Calculated properties

SnGe5Se5Te (P3m1), external pressure of 1.5 GPa
functional: PET-OMAD-S (machine-learned potential)
lowest zone-center optical phonon frequency (negative if imaginary): 28.23 1/cm

LaBiIn2O6 (Imm2)
functional: optB88-vdW
calculated Eg (direct): 2.756 eV

SiGeS2Se2 (P21)
functional: rVV10
conduction-band effective mass: 0.80 m₀

CoSnCl5F (P1), external pressure of 1 GPa
functional: DFT (PBEsol)
largest atomic spin magnetic moment: 2.427 μ_B

ZrTiSi (I4/mmm), -1.2% biaxial strain in the (001) plane
functional: hybrid DFT (HSE06)
V/N: 17.1 A^3/atom

NbZr3N4 (Pmmm)
functional: SOGGA11
near-Fermi-level density of states (DOS, window half-width ≈ 0.2 eV): 0.353 states/eV per atom

Hg2InAlI4 (P1)
functional: DFT (PBEsol)
formation enthalpy: -0.55 eV per atom

Ag2CuPS4 (I-4)
functional: DFT (PBEsol)
reciprocal of the direction-averaged inverse hole effective mass: 0.808 m₀
modulus of rigidity (Hill average): 16.02 GPa
polycrystalline Young's modulus (Hill): 44.89 GPa
stiffness matrix element C11: 97.82 GPa
stiffness matrix element C12: 71.10 GPa

NiGe2 (Fm-3m)
functional: hybrid DFT (HSE06)
remark: doubtful
near-Fermi-level density of states (DOS, window half-width ≈ 0.4 eV): 0.249 states/eV per atom

ScRuSi (P-62m)
functional: hybrid DFT (HSE06)
near-Fermi-level density of states (DOS, window half-width ≈ 0.2 eV): 0.133 states/eV per atom

zirconium diantimonide (I4/mcm)
functional: HSEsol
near-Fermi-level density of states (DOS, window half-width ≈ 0.2 eV): 0.145 states/eV per atom

Rb2TaSCl5 (I4mm)
functional: rev-vdW-DF2
remark: doubtful
conduction-band effective mass: 1.49 m₀

white tin (tin), +1% (110) biaxial strain
functional: DFT (r2SCAN)
remark: without LO-TO splitting
highest-frequency Γ mode without LO–TO splitting: 124 1/cm
lab value: unstrained Sn (beta-Sn, body-centred tetragonal, I41/amd): highest zone-centre phonon = 125.1 cm⁻¹ (300 K, Raman scattering)

Ta2ZrMoP4 (P3m1)
functional: DFT (PBEsol)
remark: doubtful
bulk resistivity at room temperature: 56.6 μΩ-cm

InGa2Al2N5 (Imm2)
functional: DFT (r2SCAN)
volumetric mass density: 5.355 g/cm³
mean NN distance: 1.946 angstrom
lattice constant a: 3.208 angstrom
b-axis lattice constant: 3.209 angstrom
unit-cell parameter c: 22.79 angstrom
⟨d⟩ from the N site to its 4 NNs: 1.971 angstrom

MgZnSi2As4 (I-4)
functional: TM
conduction-band effective mass: 0.34 m₀

ordered Mn2Ga0.5Al0.5 (Cmmm), -1.2% (001) biaxial strain
functional: DFT (PBEsol)
near-Fermi-level density of states (DOS, window half-width ≈ 0.2 eV): 0.931 states/eV per atom
strain energy Es: 4.656 meV atom⁻¹
direction-averaged in-plane stress σip (positive for tension): -5.788 GPa

Ta3W2Mo (P3m1)
functional: DFT (r2SCAN)
near-Fermi-level density of states (DOS, window half-width ≈ 0.2 eV): 0.768 states/eV per atom
Drude ħω_p (rms average over x, y and z): 7.205 eV
Drude plasma frequency for light polarized in the basal plane: 7.349 eV
intraband plasma energy for polarisation parallel to the c axis: 6.908 eV
ρ × λ (directional average): 7.057 10⁻¹⁶ Ω m²
ρ0λ within the basal plane: 6.754 10⁻¹⁶ Ω m²

YInOSe2 (P4/nmm)
functional: DFT (PBEsol)
remark: doubtful
reciprocal of the direction-averaged inverse hole effective mass: 0.444 m₀

LiCdAs (R-3m)
functional: rev-vdW-DF2
near-Fermi-level density of states (DOS, window half-width ≈ 0.2 eV): 0.065 states/eV per atom

InGaAsSb (P2_1/m)
functional: DFT (PBEsol)
lowest zone-center optical phonon frequency (negative if imaginary): 16.92 1/cm

Cu2CdSiS4 (I-42m)
functional: DFT (PBEsol)
reciprocal of the direction-averaged inverse hole effective mass: 0.497 m₀
modulus of rigidity (Hill average): 30.78 GPa
polycrystalline Young's modulus (Hill): 82.42 GPa
stiffness matrix element C11: 114.6 GPa
stiffness matrix element C12: 76.99 GPa

Ca6ZrSe8 (Fm-3m)
functional: PET-OMAD-S (machine-learned potential)
remark: without LO-TO splitting
highest-frequency Γ mode without LO–TO splitting: 255 1/cm

DyIrSi3 (I4mm), uniaxial strain ε = +2% along [100]
functional: MVS
remark: doubtful: the cells may be in different spin or electronic states, so their differences needn't come from the stated change
near-Fermi-level density of states (DOS, window half-width ≈ 0.2 eV): 0.725 states/eV per atom
spin polarization around the Fermi energy: -68.72 %
largest atomic spin magnetic moment: 4.841 μ_B
lab value: unstrained DyIrSi3 (I4mm): ordered moment = 8.7 μB (for Dy, average moment, incommensurate modulated structure, 161Dy Mossbauer)